* Zn4Ag4Ge in I4/mmm: r2SCAN meta-GGA (remark: without LO-TO splitting) highest zone-center phonon 162 cm-1
* Hf2OS in P6_3/mmc, #194: r2SCAN meta-GGA density of states within about 0.2 eV of the Fermi level 0.323 states/eV per atom
* K4P2PtS8 in P-1, #2: B3LYP elastic Debye temperature 143.0 K
* BaSb2SnZn in Cmc2_1, #36, 1 GPa: BEEF-vdW volume 31.8 Å³/atom
* ordered Li0.5Na0.5NbS3 in Pmm2, #25: r2SCAN meta-GGA volume 25.5 Å³/atom
* N4TaTiZr2 in Pmm2, #25: r2SCAN meta-GGA density 8.804 g/cm³, mean distance to the nearest neighbour 2.201 Å, lattice constant a 3.066 Å, lattice constant b 5.414 Å, lattice constant c 5.310 Å, mean distance from the Ta site to its 6 nearest neighbours 2.186 Å
* ordered Na0.25Li0.75H in Pm-3m, #221: r2SCAN meta-GGA theoretical band gap 4.09 eV
* CoP in I4_1md, #109: r2SCAN meta-GGA volume 11.7 Å³/atom [expt.: CoP (Pnma): volume = 11.66 Å³/atom (diffraction)]